We ran r²SCAN on rutile WO2 (space group P42/mnm) (remark: doubtful: the average over energy may be far from the value at the Fermi level itself, and can even change the other way) and found that its N(E) within ~0.2 eV of E_F is 0.292 states/eV per atom.
We ran PBE+D3(BJ) on In3GaTe2Se2 (space group P3m1, #156) (+1% [1-100] uniaxial strain, lateral dimensions fixed) (remark: doubtful: the gap is so narrow that the bands may be crossed or inverted) and found that its calculated direct gap E_g,dir is 0.106 eV.
When Li6ZnO4 (space group P42/nmc) (+1.5% biaxial strain in the (001) plane, other dimensions held) is calculated with GGA-PBE, the mean nearest-neighbour (NN) spacing is 1.961 Å, the shortest O nearest-neighbour distance is 1.931 Å and the longest center-to-vertex distance in the O coordination polyhedron is 2.141 Å.
When TiO2 (space group Pnma) (+1% biaxial strain in the (010) plane) is calculated with Buckingham (force field) (remark: doubtful: it relaxed to a cell whose proportions differ from the given one's by over 8%), the energy difference ΔE with respect to the unstrained lattice is 1.955 meV atom⁻¹ and the average in-plane stress (σ_xx + σ_yy)/2 (tensile > 0) is 1.985 GPa.
When InGa3As3Sb (space group Amm2, #38) (under +1.5% shear between [010] and [100]) is calculated with GGA-PBEsol (remark: without LO-TO splitting), the highest Γ-point phonon frequency is 254 cm-1.
When cubic perovskite SnTiO3 is calculated with LDA, the atomic volume is 11.6 Å³/atom.
We ran PBE+D4 on Mg2TlAlCl8 (space group Cmmm, #65) (remark: doubtful: it includes the strain energy of another functional's geometry) and found that its E_f is -1.56 eV/atom.
When iron diselenide (space group Pa-3, #205) is calculated with MACE-MPA-0 (machine-learned potential), the lowest optical-branch frequency at the BZ center (negative for an imaginary mode) is 122.8 cm-1.
We ran HSE06@PBE on La2YAl3O9 (space group Cmmm, #65) (+3.6% biaxial strain parallel to (001), zero out-of-plane strain) and found that its calculated E_g is 4.52 eV.
When GeSiO4 (space group Pc, #7) ([010] axis strained uniaxially by +1.5%) is calculated with GGA-PBE, the m_h* (harmonic average over directions) is 2.504 m_0.
As measured, BAs (cubic, F-43m) has a bulk modulus of 148 GPa. We ran GFN1-xTB (tight binding) on w-boron arsenide and found that its bulk elastic modulus is 156 GPa.
When Sc3GaO6 (space group R32, #155) (R32 ordering, 38% unlike pairs) is calculated with SevenNet-0 (machine-learned potential), the atomic volume is 11.5 Å³/atom.
We ran GGA-PBEsol on Li4CuAsF3 (space group P6/mmm, #191) (under +3.6% shear between [0001] and [11-20]) and found that its mean nearest-neighbour (NN) spacing is 1.980 Å, its shortest Li nearest-neighbour distance is 1.841 Å and its longest center-to-vertex distance in the Li coordination polyhedron is 1.864 Å.
When titanium arsenide (space group Fm-3m, #225) is calculated with optB88-vdW (remark: without LO-TO splitting), the highest Γ-point phonon frequency is 254 cm-1.
As measured, Al2O3 (Pna21) has a volume of 8.97 Å³/atom (diffraction). We ran CHGNet 0.3.0 (machine-learned potential) on Al2O3 (space group Pna21) and found that its atomic volume is 9.3 Å³/atom.
We ran MACE-MPA-0 (machine-learned potential) on HgZnSSe (space group P3m1, #156) ((10-10) biaxial strain, ε = -1.2%) and found that its energy difference ΔE with respect to the unstrained lattice is 1.948 meV atom⁻¹ and its average in-plane stress (σ_xx + σ_yy)/2 (tensile > 0) is -1.021 GPa.